Benchmark for C8H12N4 (P-1)

Volume. Calculations give 9.543 Å³/atom with HSE06+D3(BJ), 9.471 Å³/atom with PET-MAD-S 1.6+D3(BJ) (machine-learned potential), 9.118 Å³/atom with PET-OMAD-S+D3(BJ) (machine-learned potential), 9.273 Å³/atom with r2SCAN+D3(BJ), 9.197 Å³/atom with rVV10, 9.184 Å³/atom with r2SCAN+rVV10, 9.445 Å³/atom with HSE06+D3 and 9.348 Å³/atom with PET-OMat-S+D3(BJ) (machine-learned potential). Experiment gives 9.86 Å³/atom (183 K, diffraction).